[LDA] TlCrF6 [R-3], +1.5% biaxial strain in the (0001) plane: cell volume per atom = 13 Å³/atom
[r²SCAN+rVV10] Sn3NbS3Se5 [P3m1]: formation energy = -0.6 eV atom⁻¹
[PBEsol] MoNi3 [Pmmn], ε_biax = +1.2% in the (010) plane: calculated band gap E_g = 0.0 eV
[MACE-MPA-0 (machine-learned potential)] Mg4Sn2STe5 [P3m1]: elastic tensor component C44 = 26.19 GPa, polycrystalline Poisson's ratio ν (Hill average) = 0.274, longitudinal wave speed c_L in a polycrystal = 3.778 km s⁻¹, transverse sound velocity v_t of the polycrystalline aggregate = 2.109 km s⁻¹, θ_D^el = 231.7 K
[PET-OMat-S (machine-learned potential)] IrRuNi4Al6 [I4mm]: G_H = 76.48 GPa, modulus of elasticity (Hill average) = 200.2 GPa, elastic tensor component C11 = 297.0 GPa, elastic tensor component C12 = 72.33 GPa, elastic tensor component C13 = 154.7 GPa, elastic tensor component C33 = 215.9 GPa
[PBEsol] Fe2AgGa3 [P4/mmm], AFM, alternating (110) planes: crystallographic density D_x = 8.991 g/cm^3, average distance from each atom to its closest neighbor = 2.521 Å
[r2SCAN] Ta4As5 [I4/m]: formation energy = -0.3 eV atom⁻¹
[PET-OMAD-S (machine-learned potential)] Au7Al [I4/mmm]: formation energy = -0.1 eV atom⁻¹
[TASK] Al2Ti2O7 [C2/m]: direction-averaged hole mass m_h (harmonic mean) = 1.472 m_e
[r2SCAN] Ni3Au3Sn2 [Pm], (001) biaxial strain, ε_∥ = +1.6%, ε_⊥ = 0: average distance from each atom to its closest neighbor = 2.648 Å, shortest Sn–X distance (X in the first shell) = 2.587 Å, distance from tin to the furthest atom in its first coordination sphere = 3.249 Å
[HSE06] Ti4CoZn3 [P4/mmm]: calculated band gap E_g = 0.0 eV
[HISS] H4MnP3NS6 [R3]: calculated band gap E_g = 3.6 eV
[PBEsol+DMFT] Lu3NiGa2Al3 [P-62m]: largest local d moment surviving at long times in the paramagnet = 0.010 μ_B, highest instantaneous on-site magnetic moment of the d electrons = 1.005 μ_B, quasiparticle mass enhancement = 1.029
[MACE-MPA-0 (machine-learned potential)] Na3Cu3Sb2Se2S6 [P1]: formation energy = -0.5 eV atom⁻¹
[PBEsol] Ga3Al4BN8 [P3m1]: cell volume per atom = 10 Å³/atom
[PBEsol] RbTiPO5 [Pna21], at 2.5 GPa: static dielectric constant κ = 19; vs experimental value: RbTiPO5 (orthorhombic, Pna21) at ambient pressure: static permittivity = 13 (single crystal, effective value)
[PBEsol] Ca2IrO4 [P4/mmm]: cell volume per atom = 13 Å³/atom; vs experimental value: Ca2IrO4 (P-62m): volume = 11.70 Å³/atom (diffraction)
[PBEsol+DMFT] TiRu4In [F-43m]: largest local d moment surviving at long times in the paramagnet = 0.200 μ_B, highest instantaneous on-site magnetic moment of the d electrons = 1.594 μ_B, quasiparticle mass enhancement = 1.258
[TM] Cu2O [P42/mnm] (remark: doubtful: it includes the strain energy of another functional's geometry): formation energy = -0.2 eV atom⁻¹; vs experimental value: Cu2O (Pn-3m): formation enthalpy = -39.8 kcal/mol, or -0.575 eV/atom (298 K)
[r2SCAN] HgSnSTe [P4/mmm]: formation energy = -0.1 eV atom⁻¹
[optPBE-vdW] Ca2CoPdZn [Imm2], on the lattice of Ca2IrPdZn: DOS within ~0.2 eV of E_F = 0.600 states/eV per atom, highest spin moment of any atom = 0.114 μ_B
[r2SCAN] Ti2MnPt2CuIn2 [P-4m2], cell parameters taken from Ti2MnPt2CuAl2: bulk elastic modulus = 281 GPa
[r2SCAN] Cd7BeSeTe7 [R3m]: formation energy = -0.5 eV atom⁻¹
[PBEsol] Ti5Co4Al [P4/mmm], ε_biax = -3% in the (110) plane (remark: doubtful): DOS within ~0.2 eV of E_F = 1.111 states/eV per atom, elastic strain energy = 19.23 meV atom⁻¹
[HSE06] Cs2PbBr4 [C2/m], cell parameters taken from Rb2PbBr4: calculated smallest direct gap = 3.999 eV
[LAK] RbKHgSb [F-43m] (remark: doubtful: it includes the strain energy of another functional's geometry): total-energy difference E − E_P-6m2 = 19.56 meV atom⁻¹
[LDA] In4Bi3Sb [I4mm]: cell volume per atom = 28 Å³/atom
[LDA] NiSeTe [P213]: cell volume per atom = 18 Å³/atom
[HSE06] LaMnSiN [P4/nmm], AFM, alternating (110) planes: DOS within ~0.4 eV of E_F = 0.188 states/eV per atom, highest spin moment of any atom = 3.061 μ_B
[mBEEF] Ca4Zn2N2AsP [Pm] (remark: doubtful: it includes the strain energy of another functional's geometry): formation energy = -1.0 eV atom⁻¹
[PET-OMat-S (machine-learned potential)] Mn4Fe2GaGe [Pmmm] (remark: doubtful: it relaxed to a cell whose proportions differ from the given one's by over 8%): G_H = 60.75 GPa, modulus of elasticity (Hill average) = 160.1 GPa, polycrystalline Poisson's ratio ν (Hill average) = 0.317, longitudinal wave speed c_L in a polycrystal = 5.284 km s⁻¹, transverse sound velocity v_t of the polycrystalline aggregate = 2.733 km s⁻¹, θ_D^el = 396.9 K
[r²SCAN+SOC] HfZn3AlGa2 [P1] (remark: doubtful: it includes the strain energy of another functional's geometry): formation energy = -0.2 eV atom⁻¹